Simulation summary

compound  space group  case  method  remark  result  expt.
Ca₄AgAu₂Bi  R-3m, No. 166  -  r2SCAN  -  density of states within about 0.2 eV of the Fermi energy 0.373 states/eV per atom  -
Ti₅Ru₃  P4/mmm, No. 123  -  HSE06  -  density of states within about 0.2 eV of the Fermi energy 0.501 states/eV per atom; Hill-averaged shear modulus G_H 107.4 GPa; isotropic Young's modulus in the Voigt–Reuss–Hill (VRH) scheme 272.9 GPa; elastic stiffness coefficient c11 410.0 GPa; elastic stiffness coefficient c12 94.18 GPa; elastic stiffness coefficient c13 110.1 GPa  -
TaCo  P4/mmm, No. 123  -  HSE12s  doubtful: a missing or small moment may come from starting with too little spin, or none  density of states within about 0.2 eV of the Fermi energy 0.771 states/eV per atom; Fermi-surface average of v_F 5.481 10⁵ m/s  -
MgSc₂Ir  P4/mmm, No. 123  under biaxial strain of +1% in the (110) plane  r2SCAN  -  density of states within about 0.2 eV of the Fermi energy 0.527 states/eV per atom; Fermi-surface average of v_F 4.443 10⁵ m/s; strain energy per atom 1.148 meV atom⁻¹; average in-plane stress (tensile positive) 1.013 GPa  -
Mo2Ru5  R-3m  -  HSE06  -  density of states within about 0.2 eV of the Fermi energy 0.881 states/eV per atom  -
Ta₂Fe₃Ni₄  C2/m, No. 12  -  r2SCAN  -  density of states within about 0.2 eV of the Fermi energy 0.690 states/eV per atom; spin polarization near E_F -42.21 %; largest local spin magnetic moment μ_spin 2.640 Bohr magnetons  -
Fe₃Sn  P6₃/mmc, No. 194  -  WC  -  density of states within about 0.2 eV of the Fermi energy 0.656 states/eV per atom; spin polarization near E_F -8.60 %; largest local spin magnetic moment μ_spin 2.184 Bohr magnetons; E_MCA (positive: easy axis, negative: easy plane) -0.075 meV atom⁻¹; MAE density (easy axis if positive) -0.905 MJ/m³; atomic orbital magnetic moment (most magnetic element) 0.072 Bohr magnetons  ordered moment 2.27 μB (single crystal, for Fe, 2 K, SQUID saturation magnetisation per Fe), magnetic anisotropy constant 1.8 MJ/m³ (magnitude only; easy-plane anisotropy, oriented powder, from anisotropy field)
Sc2AuAl  P4/mmm  on the lattice of Sc2AuIn  r²SCAN+SOC  -  density of states within about 0.2 eV of the Fermi energy 0.570 states/eV per atom; Fermi-surface average of v_F 4.325 10⁵ m/s  -
Au₃InSnBi  R3, No. 146  -  PBEsol  -  density of states within about 0.2 eV of the Fermi energy 0.417 states/eV per atom  -
Zr2BiN  P63/mmc  on the lattice of Zr2InN  r2SCAN  -  density of states within about 0.2 eV of the Fermi energy 0.497 states/eV per atom  -
ScCuAl₄Ge₂  R-3m, No. 166  -  vdW-DF2  -  density of states within about 0.2 eV of the Fermi energy 0.208 states/eV per atom  -
Ge₆Si₃C  R3m, No. 160  under biaxial strain of +2.4% in the (0001) plane  vdW-DF3-opt1  -  density of states within about 0.2 eV of the Fermi energy 0.066 states/eV per atom  -
Ba₂RuCdN  P4/mmm, No. 123  -  GAM  -  density of states within about 0.2 eV of the Fermi energy 0.622 states/eV per atom; Hill-averaged shear modulus G_H 24.16 GPa; isotropic Young's modulus in the Voigt–Reuss–Hill (VRH) scheme 61.50 GPa; elastic stiffness coefficient c11 77.66 GPa; elastic stiffness coefficient c12 5.37 GPa; elastic stiffness coefficient c13 23.82 GPa  -
RhCd₃Cu₄  I4/mmm, No. 139  -  HSE06  -  density of states within about 0.2 eV of the Fermi energy 0.263 states/eV per atom  -
ZrNi6Zn  P-6m2  on the lattice of TiNi6Zn  HSE06  -  density of states within about 0.2 eV of the Fermi energy 0.385 states/eV per atom  -
TiMo₄  I4/m, No. 87  -  AM05  -  density of states within about 0.2 eV of the Fermi energy 0.621 states/eV per atom  -
Mg₃Y₃PtAgAl  P-6, No. 174  -  WC  doubtful  density of states within about 0.2 eV of the Fermi energy 0.784 states/eV per atom  -
YCu2GeP  I4mm  -  MS-B86bl  -  density of states within about 0.2 eV of the Fermi energy 0.442 states/eV per atom  -
Ti₃Ni  I4/mmm, No. 139  -  LDA  -  density of states within about 0.2 eV of the Fermi energy 1.454 states/eV per atom  -
LaZn₂GaAl  Imm2, No. 44  under biaxial strain of -0.5% in the (001) plane  v2-sregTM  -  density of states within about 0.2 eV of the Fermi energy 0.285 states/eV per atom  -
V6C3N  R3  on the lattice of Ta6C3N  r2SCAN  -  density of states within about 0.2 eV of the Fermi energy 0.834 states/eV per atom  -
HfTi₂Ga₄  Immm, No. 71  under an applied pressure of 8 GPa  OFR2  -  density of states within about 0.2 eV of the Fermi energy 0.435 states/eV per atom  -
AgCu4CoSn2  Pmm2  +2% biaxial strain in the (010) plane  PBEsol  doubtful  density of states within about 0.2 eV of the Fermi energy 0.551 states/eV per atom; spin polarization near E_F -24.10 %; largest local spin magnetic moment μ_spin 0.570 Bohr magnetons; strain energy per atom 6.846 meV atom⁻¹  -
LaCuAg₃Si₂  Amm2, No. 38  under biaxial strain of -3% in the (001) plane  vdW-DF2  -  density of states within about 0.2 eV of the Fermi energy 0.326 states/eV per atom  -
CoNi  Pmma, No. 51  under an applied pressure of 20 GPa  HSE12  -  density of states within about 0.2 eV of the Fermi energy 0.353 states/eV per atom; spin polarization near E_F -47.49 %; largest local spin magnetic moment μ_spin 2.138 Bohr magnetons  CoNi (alloy, Fm-3m) at ambient pressure: ordered moment 1.8 μB (for Co, neutron diffuse scattering)
TiZrVTe6  Cm  -0.8% biaxial strain in the (001) plane  r²SCAN+rVV10  -  density of states within about 0.2 eV of the Fermi energy 0.369 states/eV per atom; spin polarization near E_F 43.05 %; largest local spin magnetic moment μ_spin 1.890 Bohr magnetons; strain energy per atom 0.851 meV atom⁻¹; average in-plane stress (tensile positive) -0.594 GPa  -
MgLa3N  Pmmm  -  r²SCAN+rVV10  -  density of states within about 0.2 eV of the Fermi energy 0.963 states/eV per atom  -
NiAgCu₂In₂  P3m1, No. 156  -  HSE06  -  density of states within about 0.2 eV of the Fermi energy 0.246 states/eV per atom; Hill-averaged shear modulus G_H 31.87 GPa; isotropic Young's modulus in the Voigt–Reuss–Hill (VRH) scheme 86.95 GPa; elastic stiffness coefficient c11 174.2 GPa; elastic stiffness coefficient c12 87.58 GPa; elastic stiffness coefficient c13 58.25 GPa  -
TiV₃Sn₂Ge₂  P3m1, No. 156  -  LDA  -  density of states within about 0.2 eV of the Fermi energy 0.628 states/eV per atom; largest local spin magnetic moment μ_spin 0.000 Bohr magnetons  -
TiCo₂Al  P4/mmm, No. 123  -  v2-sregTM  -  density of states within about 0.2 eV of the Fermi energy 0.738 states/eV per atom; Fermi-surface average of v_F 2.685 10⁵ m/s  -
WNbTe₄  Cmm2, No. 35  -  rev-vdW-DF2  -  density of states within about 0.2 eV of the Fermi energy 0.570 states/eV per atom  -
TiNi₆Bi  P4/mmm, No. 123  -  PBEsol  -  density of states within about 0.2 eV of the Fermi energy 0.529 states/eV per atom  -